DFT results

- Th3P4-type Nd3Te4: r2SCAN length of lattice vector a 9.565 angstrom; vs observed: a = 9.43 Å (Th3P4 type)
- NaBa4Sb3O12 (#229): PBE0 length of lattice vector a 8.285 angstrom; vs observed: a = 8.221 Å (cubic)
- rhombohedral TiF3 (R-3c): r2SCAN length of lattice vector a 5.350 angstrom, length of lattice vector c 13.810 angstrom; vs observed: a = 5.426, c = 13.634 Å (VF3 type)
- Re2P (#62): HSEsol bulk modulus B0 355 GPa; vs observed: bulk modulus 304 GPa (powder)
- CoCO3 (R-3c): PBEsol local spin moment on Co 2.42 Bohr magnetons
- CsCl-type LaMg: BLYP V/N 32.5 Å³/atom; vs observed: volume 31.29 Å³/atom (diffraction)
- rhombohedral Sb2Te3: vdW-DF-cx orientation-averaged shear modulus G 24.2 GPa, E_iso 60.2 GPa, Poisson's ratio (polycrystalline average) 0.241, elastic stiffness c11 79.8 GPa, elastic stiffness c12 19.5 GPa, elastic stiffness c13 27.1 GPa; vs observed: shear modulus 18 GPa (polycrystal, 300 K, resonant ultrasound), Young's modulus 45 GPa (polycrystal, 300 K, resonant ultrasound)
- TaCl3 (#12): revTPSS local spin moment on Ta 0.00 Bohr magnetons
- Ni2MnIn (#225): PBE0 formation enthalpy -0.33 eV per atom; vs observed: formation enthalpy -97.99 kJ/mol (298 K, direct reaction calorimetry)
- Gd2O3 (Ia-3): B3LYP V/N 16.2 Å³/atom; vs observed: volume 15.70 Å³/atom (diffraction)
- Tl2Hg3Se4 (#15): r²SCAN+D3 V/N 28.0 Å³/atom; vs observed: volume 27.26 Å³/atom (293 K, diffraction)
- NaCl-type KBr: SCAN νTO(Γ) 120 cm^-1; vs observed: zone-centre TO phonon 113 cm⁻¹ (rock-salt, single crystal, from assignment of second-order Raman spectra)